We ran GFN1-xTB (tight binding) on rhombohedral Ti₄NbN₅ in R3̄m (remark: without LO-TO splitting) and found that its highest optical phonon frequency at Γ is 473 1/cm.
When hexagonal BN in P6̄m2 (+1.5% uniaxial strain along [11-20]) is calculated with GLLB-SC, the computed electronic band gap is 7.17 eV. Measurements on unstrained BN (P-6m2) find an optical gap of 6.04 eV (deep-UV cryogenic micro-photoluminescence of the exciton).
When In3GaTe2Se2 in P3m1 (-2% uniaxial strain along [1-100]) is calculated with r2SCAN+D3(BJ), the unit-cell parameter a is 4.052 Å, the c-axis lattice parameter is 34.54 Å, the mass density is 5.524 g/cm3, the average nearest-neighbor distance ⟨d_NN⟩ is 2.666 Å, the shortest In nearest-neighbour distance is 2.600 Å and the maximum first-shell In–neighbour separation r_max is 2.797 Å.
We ran rev-vdW-DF2 on orthorhombic ordered As₂S₂Te₀.₅Se₀.₅ in Imm2 (+3% uniaxial strain along [100]) and found that its elastic strain energy is 4.810 meV/atom and its σ_uniaxial (tensile > 0) is 1.862 GPa.